First-principles data

According to optPBE-vdW, MgZrPt4Ga2 (Amm2) has a density of states within about 0.2 eV of the Fermi level of 0.355 states/eV per atom.

At the N12-SX level, C12H12Br2Cl2CuN2 (P-1, triclinic) ((001) biaxial strain, ε∥ = +3%, ε⊥ = 0) shows a calculated band gap of 3.0 eV.

According to r²SCAN, RhCo7 (P-6m2, hexagonal) (+1.2% isotropic strain within the (11-20) plane) has a lattice constant a of 5.072 Å, a lattice constant c of 4.109 Å, a density of 9.464 g/cm³, a mean distance to the nearest neighbour of 2.474 Å, a shortest distance from Rh to its first shell of neighbours of 2.491 Å and a longest distance from Rh to its first shell of neighbours of 2.545 Å.

At the GGA-PBEsol level, CaAl2Te4 (P-42m, tetragonal) shows a static permittivity of 9.

According to GGA-PBEsol, IrCo5Ni (Cmmm, orthorhombic) has a lattice constant a of 3.550 Å, a lattice constant b of 24.50 Å, a lattice constant c of 3.529 Å, a density of 11.81 g/cm³, a mean distance to the nearest neighbour of 2.454 Å and a shortest distance from Co to its first shell of neighbours of 2.419 Å.

At the r2SCAN+D3(BJ) level, ordered HgSe0.75S0.25 (P-1, triclinic) shows a mean electron mass of 0.30 m_e.

According to rVV10, IBrCl2 (P-1, triclinic) (remark: without LO-TO splitting) has a top optical phonon of 280 cm-1.

At the LDA level, Föppl-structure lithium peroxide shows a volume of 8 Å³/atom. Experiment gives LiO (P63/mmc) a volume of 8.47 Å³/atom (diffraction).

At the GGA-PBEsol level, LiNbRhTl (F-43m, cubic) shows a calculated smallest direct gap of 0.985 eV.

According to GGA-PBEsol, Mn3Sn2 (Pnma) (-2.25% biaxial strain in the (001) plane) has a volume of 15 Å³/atom.

According to r2SCAN+SOC, ZrV2C2 (Immm, orthorhombic) (in the ZrNb2C2 lattice) has a density of states within about 0.2 eV of the Fermi level of 0.448 states/eV per atom.

At the PET-OMat-S (machine-learned potential) level, Cs2InBiBr6 (Fm-3m, cubic) (-1% isotropic strain within the (001) plane) shows a volume of 43 Å³/atom.